We ran rev-vdW-DF2 on TaMo2ReS8 (P2/m) (at 4.5 GPa) and found that its volume is 17 Å3/atom. We ran PET-OMat-S (machine-learned potential) on ordered Hg₀.₂₅Zn₀.₇₅Se₀.₅Te₀.₅ (Pmm2, No. 25) (biaxially strained by -1% in the (001) plane) and found that its volume is 28 Å3/atom. When SnMoTe₄ (P2/m, No. 10) is calculated with r2SCAN+rVV10, the volume is 29 Å3/atom. When CuFePt₂F₁₂ (P1̄, No. 2) (-2.25% axial strain in the [100] direction) is calculated with PBEsol, the volume is 13 Å3/atom. When Ba₃RhTaO₇ (I4mm, No. 107) is calculated with MACE-MPA-0 (machine-learned potential), the volume is 16 Å3/atom. When wurtzite indium antimonide (P6₃mc, No. 186) is calculated with PBE, the volume is 36 Å3/atom. In the lab, InSb (F-43m) shows a volume of 33.98 Å³/atom (diffraction). When LuAgV4O12 (P-1) is calculated with PET-MAD-S 1.6 (machine-learned potential), the volume is 15 Å3/atom. We ran PET-OMat-S (machine-learned potential) on ordered Sn₀.₅Si₀.₅O₂ (P2, No. 3) (+0.75% axial strain in the [010] direction) and found that its volume is 16 Å3/atom. We ran PBE+U on CdNi₃Sn₄O₁₂ (Im3̄, No. 204) and found that its volume is 12 Å3/atom. We ran AM05 on Ti2Ag (I4/mmm) and found that its volume is 17 Å3/atom. We ran EAM (force field) on ordered W₀.₇₅Mo₀.₂₅ (P2/m, No. 10) (-0.75% axial strain in the [100] direction) and found that its volume is 16 Å3/atom. When Pt₃Au (Pm3̄m, No. 221) is calculated with LDA, the volume is 15 Å3/atom. We ran PET-OMat-S (machine-learned potential) on HfTaC₂ (P4/mmm, No. 123) and found that its volume is 12 Å3/atom. We ran PET-OMat-S (machine-learned potential) on Nb3W3Co6Ni (Cm) and found that its volume is 13 Å3/atom. We ran PET-OMat-S (machine-learned potential) on chalcopyrite cadmium silicon arsenide and found that its volume is 25 Å3/atom. When TaSbO₅ (P2/m, No. 10) is calculated with SevenNet-l3i5+D3(BJ) (machine-learned potential), the volume is 14 Å3/atom. When ordered Zr₀.₅Hf₀.₅S₂ (P4̄m2, No. 115) is calculated with revPBE, the volume is 21 Å3/atom. We ran PBE on Y₂AlBN₄ (Cm, No. 8) (at 5 GPa) and found that its volume is 13 Å3/atom. We ran PET-OMat-S (machine-learned potential) on ordered NiSi₀.₂₅Ge₀.₇₅ (Pmn2₁, No. 31) and found that its volume is 13 Å3/atom. We ran PET-MAD-S 1.6 (machine-learned potential) on Sc₂TaBiN₄ (P6̄m2, No. 187) and found that its volume is 12 Å3/atom. We ran PBEsol on Be3CdO4 (Pm) (+1.5% biaxial strain in the (001) plane) and found that its volume is 10 Å3/atom. We ran PET-MAD-S 1.6 (machine-learned potential) on ordered In₀.₅Ga₀.₅P₀.₅As₀.₅ (Cm, No. 8) and found that its volume is 24 Å3/atom. When K2NaAlF6 (Fm-3m) (+2% biaxial strain in the (111) plane) is calculated with PET-MAD-S 1.6 (machine-learned potential), the volume is 14 Å3/atom. When unstrained K2NaAlF6 (Fm-3m) is measured, the volume is 13.36 Å³/atom (diffraction). We ran PBE+U on AgPbFeF₆ (P3̄1c, No. 163) and found that its volume is 17 Å3/atom. When WMoAgAl₅ (P4/mmm, No. 123) is calculated with EAM (force field), the volume is 17 Å3/atom. When NbCrCN (P3m1, No. 156) (biaxially strained by +3% in the (112̄0) plane) is calculated with SevenNet-l3i5 (machine-learned potential), the volume is 10 Å3/atom. We ran LDA on NaTaS3 (Amm2) and found that its volume is 21 Å3/atom. We ran PBEsol on NiCo₂Se₄ (Fd3̄m, No. 227) and found that its volume is 16 Å3/atom. When ordered Mg₀.₂₅Cd₀.₅Zn₀.₂₅S (Pm, No. 6) (biaxially strained by -1.2% in the (001) plane) is calculated with PBEsol, the volume is 22 Å3/atom. When Na3InF6 (Fm-3m) (at 5 GPa) is calculated with PBEsol, the volume is 14 Å3/atom. When Pb₂HfSnO₆ (P4/mmm, No. 123) is calculated with PBE, the volume is 14 Å3/atom. When HgBa2CuO4 (P4/mmm) (-1.5% biaxial strain in the (001) plane) is calculated with BLYP, the volume is 19 Å3/atom.